Calculated properties

orthorhombic AuCd₃Sr₄ (Pmm2) / r2SCAN+rVV10 / formation energy -0.42 eV per atom
trigonal F₆Na₂Ti (P-31m) / MS-B86bl / formation energy -3.08 eV per atom
Ca2BiNbO6 (C2/m) / PBEsol / formation energy -2.57 eV per atom
tetragonal AgGaSe₂ (P-4m2) / r2SCAN+D4 / formation energy -0.49 eV per atom [experiment: AgGaSe2 (I-42d): formation enthalpy -239.4 kJ/mol, or -0.6203 eV/atom (298 K, EMF)]
AlN₂Ti₃ MAX phase / HSE06 / formation energy -1.46 eV per atom
cubic CdF₆Nb (Fm-3m) / r2SCAN / formation energy -2.88 eV per atom
monoclinic ordered Cs₁.₅K₁.₅H₂F (C2) / SevenNet-0 (machine-learned potential) / formation energy -0.96 eV per atom
monoclinic Al₇As₃P₂Sb₂ (Cm) / LDA (remark: doubtful: it includes the strain energy of another functional's geometry) / formation energy -0.40 eV per atom
orthorhombic HgNa₂S₂SnTe₂ (Fmm2) / PBEsol / formation energy -0.49 eV per atom
monoclinic LuS₂ (C2/m) / HSE06 / formation energy -1.87 eV per atom
tetragonal AuHf₅Pt₄ (P4/mmm) / LDA (remark: doubtful: it includes the strain energy of another functional's geometry) / formation energy -0.84 eV per atom
monoclinic S₂Se₂SnZr (C2/m) / rev-vdW-DF2 / formation energy -0.93 eV per atom
GaBiV2O8 (P-1) / r2SCAN / formation energy -2.19 eV per atom
trigonal Cu₄Ir₅Ni (P3m1) / optB86b-vdW (remark: doubtful: it includes the strain energy of another functional's geometry) / formation energy 0.12 eV per atom
rhombohedral Na₂O (R-3m) / r2SCAN+rVV10 (remark: doubtful: it includes the strain energy of another functional's geometry) / formation energy -1.33 eV per atom [experiment: Na2O (α, cubic): formation enthalpy -418 kJ/mol (298 K)]
trigonal Mg₃N₂ (P-3m1) / r2SCAN+D3(BJ)-ATM / formation energy -0.84 eV per atom [experiment: Mg3N2 (cubic, Ia-3): formation enthalpy -461.5 kJ/mol (298 K)]
CPbZr₂ MAX phase / r2SCAN+SOC / formation energy -0.84 eV per atom
orthorhombic ordered Ba₀.₅Sr₀.₅GaF₅ (Imm2) / SevenNet-l3i5 (machine-learned potential) / formation energy -3.11 eV per atom
Ge5Si5C4 (R3m) / PBEsol / formation energy 0.47 eV per atom
monoclinic Ag₂CdS₂Se₂Si (C2) / HSE06 / formation energy -0.51 eV per atom
CdNbPt2 (P4/mmm) / r2SCAN / formation energy -0.60 eV per atom
Ni5Ag3In4 (P3m1) / MACE-MPA-0 (machine-learned potential) / formation energy 0.04 eV per atom
Mo2SbTe3 (P-3m1) / BEEF-vdW (remark: doubtful: it includes the strain energy of another functional's geometry) / formation energy 0.18 eV per atom
Hf3Pt (Cmcm) / r2SCAN+rVV10 (remark: doubtful: it includes the strain energy of another functional's geometry) / formation energy -0.58 eV per atom
LiCoO2 (P63/mmc) / AM05 / formation energy -1.55 eV per atom [experiment: LiCoO2 (R-3m): formation enthalpy -678.1 kJ/mol, or -1.757 eV/atom (powder, 298 K, high-temperature oxide melt drop solution calorimetry)]
rhombohedral ordered Sn₀.₂Ge₀.₈ (R-3m) / r2SCAN / formation energy 0.08 eV per atom
rhombohedral AlNb₂Pt₄Ti (R-3m) / HSE06 / formation energy -0.77 eV per atom
orthorhombic In₄LuNi₂Y (Amm2) / MACE-MPA-0 (machine-learned potential) / formation energy -0.42 eV per atom
rhombohedral S₃Se₄Sn₃Zn₄ (R3m) / r2SCAN (remark: doubtful: it includes the strain energy of another functional's geometry) / formation energy -0.50 eV per atom
orthorhombic Hf₃Pd₄Si₄ (Immm) / PBEsol / formation energy -0.91 eV per atom
orthorhombic Co₇Cu₄Li (Pmm2) / TM (remark: doubtful: it includes the strain energy of another functional's geometry) / formation energy 0.12 eV per atom
trigonal O₉Sr₃Ta₂Ti (P-3m1) / TM / formation energy -3.11 eV per atom